Computed values

Formula  Symmetry  Case  experiment  Functional  Remark  Result
ZnSe (zinc selenide)  P42/mnm  -1.5% equibiaxial strain in (100)  unstrained ZnSe (cubic, F-43m): density = 5.26 g/cm³  HSE06  -  c-axis length 3.988 angstrom; mass density 4.979 g/cm^3; ⟨dNN⟩ 2.432 angstrom; minimum distance from Zn to its nearest neighbors 2.432 angstrom; distance from zinc to the furthest atom in its first coordination sphere 2.508 angstrom; lattice strain perpendicular to the (100) planes 1.762 %
Ba4BiO6  R-3c  -2.4% equibiaxial strain in (10-10)  -  r2SCAN  -  c-axis length 12.66 angstrom; mass density 6.922 g/cm^3; ⟨dNN⟩ 2.424 angstrom; minimum distance from O to its nearest neighbors 2.265 angstrom; distance from oxygen to the furthest atom in its first coordination sphere 2.280 angstrom; lattice strain perpendicular to the (10-10) planes 2.335 %
γ-nitrogen (N)  -  -  -  r2SCAN+D3(BJ)  doubtful  c-axis length 5.004 angstrom; ⟨dNN⟩ 1.107 angstrom
FeGa3  P42/mnm  +1.5% uniaxial strain along [100]  unstrained FeGa3 (P42/mnm): a = 6.253, c = 6.546 Å (1.5 K, neutron powder diffraction)  HSE06  -  c-axis length 6.421 angstrom; mass density 7.064 g/cm^3; ⟨dNN⟩ 2.360 angstrom; minimum distance from Fe to its nearest neighbors 2.341 angstrom; distance from iron to the furthest atom in its first coordination sphere 2.759 angstrom; strain averaged over the two transverse directions -0.409 %
AgAu5Sb  P4/mmm  -4.5% equibiaxial strain in (100)  -  r2SCAN  -  c-axis length 7.883 angstrom; mass density 15.01 g/cm^3; ⟨dNN⟩ 2.810 angstrom; minimum distance from Sb to its nearest neighbors 2.770 angstrom; distance from antimony to the furthest atom in its first coordination sphere 2.856 angstrom; lattice strain perpendicular to the (100) planes 6.800 %
As2Ba3Be3H3P  R3  +1.6% equibiaxial strain in (10-10)  -  HSE06  -  c-axis length 15.17 angstrom; mass density 4.701 g/cm^3; ⟨dNN⟩ 1.944 angstrom; minimum distance from H to its nearest neighbors 1.460 angstrom; distance from hydrogen to the furthest atom in its first coordination sphere 1.460 angstrom; lattice strain perpendicular to the (10-10) planes -0.726 %
Co2CuAl3  P4/mmm  +1.5% biaxial strain in the (100) plane  -  r2SCAN  -  c-axis length 8.994 angstrom; mass density 6.051 g/cm^3; ⟨dNN⟩ 2.478 angstrom; minimum distance from Co to its nearest neighbors 2.454 angstrom; distance from cobalt to the furthest atom in its first coordination sphere 2.470 angstrom; lattice strain perpendicular to the (100) planes -1.153 %
Cu2Ga2O5Se2Sr3  I4/mmm  uniaxial strain ε = +1% along [100]  -  r2SCAN  -  c-axis length 27.32 angstrom; mass density 6.046 g/cm^3; ⟨dNN⟩ 2.237 angstrom; minimum distance from Se to its nearest neighbors 2.487 angstrom; distance from selenium to the furthest atom in its first coordination sphere 2.498 angstrom; strain averaged over the two transverse directions -0.364 %
AcCoO6Ru  P312  -1% equibiaxial strain in (10-10)  -  r2SCAN  -  c-axis length 5.257 angstrom; mass density 6.875 g/cm^3; ⟨dNN⟩ 1.946 angstrom; minimum distance from Ru to its nearest neighbors 1.923 angstrom; distance from ruthenium to the furthest atom in its first coordination sphere 1.929 angstrom; lattice strain perpendicular to the (10-10) planes 0.946 %
HgGeSe  Pmn21  +3.6% biaxial strain in the (001) plane  -  PBEsol  doubtful  c-axis length 5.552 angstrom; minimum distance from Ge to its nearest neighbors 2.603 angstrom; lattice strain perpendicular to the (001) planes -0.142 %
C4H12CuN2O4  P21/c  -  a = 5.452, b = 10.22, c = 7.518 Å (single crystal, 295 K, single-crystal X-ray diffraction, on the paper's own axes)  HSE06+D3  doubtful: two programs disagree under rVV10  c-axis length 7.253 angstrom
Mn3N  P6322  +0.8% equibiaxial strain in (10-10)  -  r2SCAN  -  c-axis length 4.556 angstrom; mass density 6.359 g/cm^3; ⟨dNN⟩ 1.966 angstrom; minimum distance from N to its nearest neighbors 1.966 angstrom; distance from nitrogen to the furthest atom in its first coordination sphere 1.976 angstrom; lattice strain perpendicular to the (10-10) planes -0.460 %